Simulation summary

V3WCN2 (Imm2) was studied in PBEsol+DMFT, where its largest persistent d-electron local moment in the paramagnet equals 0.268 Bohr magnetons, its max. d-shell μ_inst equals 1.791 Bohr magnetons and its QP mass enhancement equals 1.310. Within PET-OMat-S (machine-learned potential), Pt2PdSi2 (P4/mbm) (remark: without LO-TO splitting) is found to have a maximum zone-center phonon frequency (no LO-TO splitting) of 406 cm-1. cubic TiFe4Ir (No. 216) (uniaxially strained by -1.2% along [001]) was studied in GGA-PBEsol, where its density of electronic states g(E) within roughly 0.2 eV on either side of the Fermi level equals 1.204 states/eV per atom, its spin polarization near the Fermi level equals -11.92 %, its largest local spin magnetic moment μ_spin equals 1.676 Bohr magnetons, its magnetocrystalline anisotropy energy (positive for an easy axis) equals 0.017 meV per atom, its magneto-crystalline anisotropy energy (MAE) per volume (positive values favour an easy axis) equals 0.236 MJ/m³ and its element-resolved orbital moment for the most magnetic element equals 0.080 Bohr magnetons. Within EAM (force field), CuPtNi2Al2 (Amm2) (+0.8% uniaxial strain along [001]) is found to have a cell volume per atom of 13.3 Å³/atom. Within RS-DDH, wurtzite indium phosphide (No. 186) is found to have a computed electronic band gap of 1.22 eV. Experiment gives InP (P63mc) a band gap of 1.42 eV (nanostructure, 300 K, photoluminescence). Within HSE, rhombohedral zinc metagermanate (No. 167) is found to have an enthalpy of formation of -1.59 eV/atom. Within GGA-PBEsol, TaW2Sn (Ama2) is found to have an enthalpy of formation of 0.11 eV/atom. orthorhombic Sc3Mn2IrSnGe2 (No. 38) (uniaxially strained by +4.5% along [010]) was studied in rMS-RPBEl, where its net magnetization equals 0.75 μ_B/atom. tetragonal Ni12AlBi3 (No. 123) was studied in r²SCAN+rVV10, where its density of electronic states g(E) within roughly 0.4 eV on either side of the Fermi level equals 0.717 states/eV per atom. hexagonal cadmium selenide (No. 194) was studied in r²SCAN, where its cell volume per atom equals 23.3 Å³/atom. As measured, CdSe (P63mc) has a volume of 28.05 Å³/atom (diffraction). orthorhombic V15Fe (No. 65) (at 16 gigapascals) was studied in r²SCAN, where its cell volume per atom equals 12.1 Å³/atom. Within r²SCAN, In3Ga4AlAs8 (Pm) (+1% biaxial strain in the (010) plane) is found to have a unit cell dimension a of 6.857 Å, a b of 4.087 Å, a cell parameter along the c axis of 14.39 Å, a ρ of 5.144 g cm⁻³, an average nearest-neighbor distance of 2.498 Å and a shortest In nearest-neighbour distance of 2.594 Å. monoclinic C5H8NO3PS (No. 14) (at 3 gigapascals) was studied in HSE06+D3(BJ), where its lowest optical phonon frequency at Γ (imaginary shown as negative) equals 65.72 cm-1. rhombohedral In2Al5P6As (No. 160) (-0.75% (11-20) biaxial strain) was studied in r²SCAN, where its electron effective mass equals 0.35 m_0. Within PBEsol+SOC, tetragonal Ti5FeZn4 (No. 123) is found to have a net magnetization of 0.02 μ_B/atom. hexagonal Bi2Si3Se9 (No. 176) was studied in HSE12, where its computed electronic band gap equals 2.42 eV. Within r²SCAN, rhombohedral Ba2LaTaO6 (No. 148) (-1.5% (11-20) biaxial strain) (remark: doubtful: the cells may differ in a second way, such as a distortion that only some of them made, so their differences needn't come from the stated change) is found to have a computed Eg (direct) of 4.242 eV. Zr4RhCo (I422) was studied in vdW-DF-cx, where its density of electronic states g(E) within roughly 0.2 eV on either side of the Fermi level equals 1.267 states/eV per atom. Within GGA-PBEsol, rhombohedral HgZnO2 (No. 166) (-0.8% (10-10) biaxial strain) (remark: doubtful: a label or description may not fit the structure that was computed) is found to have a cell volume per atom of 13.2 Å³/atom. tetragonal Pb2MnNSb (No. 123) was studied in r²SCAN (remark: not the ground state), where its cell volume per atom equals 23.1 Å³/atom. Within MACE-MPA-0 (machine-learned potential), tetragonal La6Sn3O2 (No. 139) is found to have an elastic constant C44 of 20.95 GPa, a Poisson's ratio from the Hill-averaged bulk and shear moduli of 0.304, a longitudinal wave speed cL in a polycrystal of 3.603 km/s, a polycrystalline shear wave velocity of 1.910 km/s and a Debye temperature from elastic wave velocities of 206.2 K. Within HSE06+D3(BJ), AsO2 (Pmna) (at 3 GPa) is found to have a density of electronic states g(E) within roughly 0.4 eV on either side of the Fermi level of 0.009 states/eV per atom. Au6Ni5 (Immm) was studied in GGA-PBEsol (remark: doubtful: it relaxed to a cell whose proportions differ from the given one's by over 8%), where its enthalpy of formation equals 0.13 eV/atom. W2VO6 (P42/mnm) was studied in GGA-PBEsol (remark: doubtful; without LO-TO splitting), where its maximum zone-center phonon frequency (no LO-TO splitting) equals 762 cm-1. monoclinic MgPbZn2Se2S2 (No. 8) was studied in PET-OMat-S+D3(BJ) (machine-learned potential), where its enthalpy of formation equals -0.75 eV/atom. rhombohedral Hf2V3Rh (No. 166) was studied in HSE, where its density of electronic states g(E) within roughly 0.2 eV on either side of the Fermi level equals 0.281 states/eV per atom, its Voigt–Reuss–Hill shear modulus equals 82.04 GPa, its aggregate Young's modulus Y (VRH) equals 215.3 GPa, its elastic constant C11 equals 281.1 GPa, its elastic constant C12 equals 128.3 GPa and its elastic constant C13 equals 148.1 GPa. Within PET-OMat-S (machine-learned potential), tetragonal Mg4Pt3In (No. 123) is found to have a bulk modulus B0 of 96 GPa. trigonal CrInO4 (No. 164) (in the MoInO4 lattice) was studied in vdW-DF, where its computed electronic band gap equals 2.77 eV. rhombohedral In2Au2Al3Sb7 (No. 160) was studied in PET-OMat-S (machine-learned potential) (remark: without LO-TO splitting), where its maximum zone-center phonon frequency (no LO-TO splitting) equals 311 cm-1. Within r²SCAN, hexagonal Fe6In2SnSb (No. 187) (antiferromagnetic order between adjacent (11-20) planes) is found to have a net magnetization of 0.00 μ_B/atom. Within GGA-PBEsol, hexagonal RbPbAs (No. 186) is found to have a computed Eg (direct) of 0.665 eV. Within PET-OMat-S (machine-learned potential), tetragonal K5Co2S4Br (No. 107) is found to have an enthalpy of formation of -0.92 eV/atom.